When AgNbO3 in R3c is calculated with HSE06@PBE, the theoretical smallest direct gap is 4.100 eV. As measured, AgNbO3 (Pbcm) has a band gap of 2.8 eV (polycrystal, UV-vis absorption).